Calculated properties

crystal, symmetry, system, theory, result, experimental value
InGa₃AlAs₅, C2, C2 order with 40% unlike pairs, DFT-PBEsol, total energy with respect to the Imm2 configuration with 40% unlike-atom pairs -2.656 meV per atom, -
Ti₇C₃N₄, R3m, -, vdW-DF-C09, DOS within ~0.4 eV of EF 0.318 states/eV per atom, -
SnSi₄Ge₅, I-4m2, -1.2% biaxial strain in the (001) plane, DFT-PBE, lowest ω_opt(Γ) (< 0 if imaginary) 50.85 cm⁻¹, -
hexagonal La2O2S, P-3m1, -1.2% biaxial strain in the (10-10) plane, DFT-PBEsol, lowest ω_opt(Γ) (< 0 if imaginary) 107.9 cm⁻¹; direction-averaged optical dielectric constant 5.405; zero-frequency electronic refractive index (directional average) 2.325, "unstrained La2O2S (P-3m1): electronic permittivity 4.67; unstrained La2O2S (hexagonal, P-3m1): refractive index 2.2 (single crystal)"